When tetragonal NaHgCl2 in P4/mmm is calculated with PET-OMat-S (machine-learned potential) (remark: without LO-TO splitting), the top optical phonon is 149 cm⁻¹. We ran DFT (PBE) on 3R-CuInO2 (+2.25% equibiaxial strain in (0001)) (remark: without LO-TO splitting) and found that its top optical phonon is 618 cm⁻¹. When unstrained CuInO2 (3-layer polytype, R-3m) is measured, the highest zone-centre phonon is 678 cm⁻¹ (powder, Raman). When monoclinic Y2GaAl3N6 in Cm is calculated with MACE-MPA-0+D3(BJ) (machine-learned potential) (remark: without LO-TO splitting), the top optical phonon is 718 cm⁻¹. When YTaO4 in P-4m2 is calculated with DFT-LDA (remark: without LO-TO splitting), the top optical phonon is 682 cm⁻¹. Experiment gives YTaO4 (C2/c) a highest zone-centre phonon of 825 cm⁻¹ (powder, Raman at room temperature). We ran rVV10 on alpha-MoTe2 (uniaxial [1-100] strain of +3.6%, laterally clamped) (remark: without LO-TO splitting) and found that its top optical phonon is 268 cm⁻¹. Experimentally, unstrained MoTe2 (P63/mmc) has a highest zone-centre phonon of 290 cm⁻¹ (micro-Raman). We ran DFT-LDA on rock-salt HfC in Fm-3m (remark: without LO-TO splitting) and found that its top optical phonon is 459 cm⁻¹. We ran DFT-LDA on c-Si (remark: without LO-TO splitting) and found that its top optical phonon is 514 cm⁻¹. Experiment gives Si (Fd-3m) a highest zone-centre phonon of 520 cm⁻¹ (Raman scattering). We ran DFT (PBEsol) on orthorhombic Sn2GeSiO8 in Cmmm (-1% equibiaxial strain in (010)) (remark: without LO-TO splitting) and found that its top optical phonon is 824 cm⁻¹. We ran PET-MAD-S 1.6 (machine-learned potential) on ZnSiN2 in R3m (-2.4% biaxial strain in the (0001) plane, other dimensions held) (remark: without LO-TO splitting) and found that its top optical phonon is 1056 cm⁻¹. When tetragonal Sr2GaNbO6 in P4/mmm is calculated with DFT (PBEsol) (remark: without LO-TO splitting), the top optical phonon is 752 cm⁻¹. We ran DFT (PBEsol) on a two-dimensional crystal of Cu2WS4 (remark: without LO-TO splitting) and found that its top optical phonon is 453 cm⁻¹. When Sc3GaAlN5 in R3m (on the lattice of Sc3InAlN5) is calculated with DFT (PBE) (remark: without LO-TO splitting), the top optical phonon is 642 cm⁻¹. We ran MACE-MPA-0 (machine-learned potential) on rhombohedral Hg2SSe in R3m (keeping the Pb2SSe lattice) (remark: without LO-TO splitting) and found that its top optical phonon is 185 cm⁻¹. We ran MACE-MPA-0 (machine-learned potential) on monoclinic LaScO3 in P2_1/m (remark: without LO-TO splitting) and found that its top optical phonon is 581 cm⁻¹. We ran DFT (PBE) on rhombohedral Nb3V3As2 in R32 (remark: without LO-TO splitting) and found that its top optical phonon is 282 cm⁻¹. When monoclinic Ga2InBAs4 in Pm is calculated with GFN1-xTB (tight binding) (remark: without LO-TO splitting), the top optical phonon is 566 cm⁻¹. When beta-Si3N4 in P63/m (+3.6% biaxial strain in the (0001) plane) is calculated with DFT (PBEsol) (remark: without LO-TO splitting), the top optical phonon is 973 cm⁻¹. In the lab, unstrained Si3N4 (beta, P63/m) shows a highest zone-centre phonon of 1045 cm⁻¹ (ceramic, 300 K, micro-Raman). We ran DFT (PBEsol) on WC-type VN in P-6m2 (+1% uniaxial strain along [1-100]) (remark: without LO-TO splitting) and found that its top optical phonon is 605 cm⁻¹. When La2PdZn in P4/mmm is calculated with PET-OMat-S (machine-learned potential) (remark: without LO-TO splitting), the top optical phonon is 112 cm⁻¹. When orthorhombic VZr2NbSi4 in Pmmm is calculated with PET-MAD-S 1.6 (machine-learned potential) (remark: without LO-TO splitting), the top optical phonon is 373 cm⁻¹. We ran DFT (PBEsol) on half-Heusler LuNiBi in F-43m (-1.5% biaxial strain in the (001) plane, other dimensions held) (remark: without LO-TO splitting) and found that its top optical phonon is 195 cm⁻¹. We ran rVV10 on hexagonal MoAsBr in P-6m2 (remark: without LO-TO splitting) and found that its top optical phonon is 214 cm⁻¹. When rhombohedral Sc2InGaO6 in R3 (under uniaxial strain of +1.5% in the [1-100] direction) is calculated with r2SCAN meta-GGA (remark: without LO-TO splitting), the top optical phonon is 644 cm⁻¹. When BiSbSeTe2 in R3m is calculated with PET-MAD-S 1.6+D3(BJ) (machine-learned potential) (remark: without LO-TO splitting), the top optical phonon is 175 cm⁻¹.